Simulation summary

orthorhombic Sc4PdGa3 (space group Pmm2, orthorhombic), Nb-on-Sc substitution (next to 7 Ga), on 1 of 16 sublattice sites
functional: vdW-DF2
remark: doubtful: it includes the strain energy of another functional's geometry
ΔE_sub: 1.07 eV

tetragonal GeS2 (germanium disulphide) (space group I-42d, tetragonal), Mn-on-Ge substitution, on 1 of 10 sublattice sites
functional: DFT-LDA
net magnetic moment of the simulation cell (spin only): 3 Bohr magnetons
largest single-site spin moment (m_max): 2.662 Bohr magnetons

tetragonal YGeS (space group P4/nmm, tetragonal), (1 0 1) face, t_film = 17.2 Å
functional: GGA-PBEsol
WF: 4.34 eV

rhombohedral GeS (germanium(II) sulfide) (space group R3m, rhombohedral), (11-20) face, t_film = 5.6 Å
functional: PBEsol+SOC
VBM depth below vacuum: 4.71 eV
lab value: GeS (orthorhombic (GeS-type, Pnma)): ionisation energy = 5.7 eV (photoemission)

tetragonal ordered ScIn0.8Ga0.2 (space group P4/mmm, tetragonal)
functional: r²SCAN
cell volume per atom: 21.5 Å³/atom

Li2CoGeS4 (space group Pc), P substituting for S (site 1 of 4), 1 in 16
functional: r²SCAN
calculated maximum gap around the Fermi energy: 0.537 eV
calculated gap between the highest occupied and lowest unoccupied levels: 0.537 eV

hexagonal Zr5GaSn3 (space group P63/mcm, hexagonal), Ti-on-Zr substitution (8-fold site), on 1 of 20 sublattice sites
functional: GGA-PBEsol
ΔE_sub: 0.41 eV

Sb6Se6TeS2 (space group Cm)
functional: r2SCAN+D3(BJ)
direction-averaged hole mass mh (harmonic mean): 0.276 m_e
mixing enthalpy with respect to R3m Sb2Se2Te and R3m Sb2Se2S: 2.199 meV/atom

rhombohedral Li7TaO6 (space group R3, rhombohedral), Zn-on-Li substitution (site 2 of 3), on 1 of 14 sublattice sites
functional: GGA-PBEsol
ΔE_sub: 3.86 eV

CuInHfSe4 (space group Imma), Cd substituting for Cu, 1 in 4
functional: r²SCAN
a: 7.680 Å
b-axis length: 7.862 Å
unit-cell parameter c: 11.31 Å
mean distance between the dopant and its 4 nearest neighbours: 2.617 Å
relative change in mean atomic volume: 2.620 %

cubic Nb15Rh (space group Pm-3m, cubic), Sc-on-Nb substitution (site 4 of 4), on 1 of 30 sublattice sites
functional: r²SCAN
DOS near EF (about ±0.4 eV): 1.126 states/eV per atom

monoclinic Sn2Ge5C (space group Pm, monoclinic), neutral missing Sn atom (next to 2 C), 32-site supercell
functional: r²SCAN
largest displacement magnitude among host-lattice atoms: 0.546 Å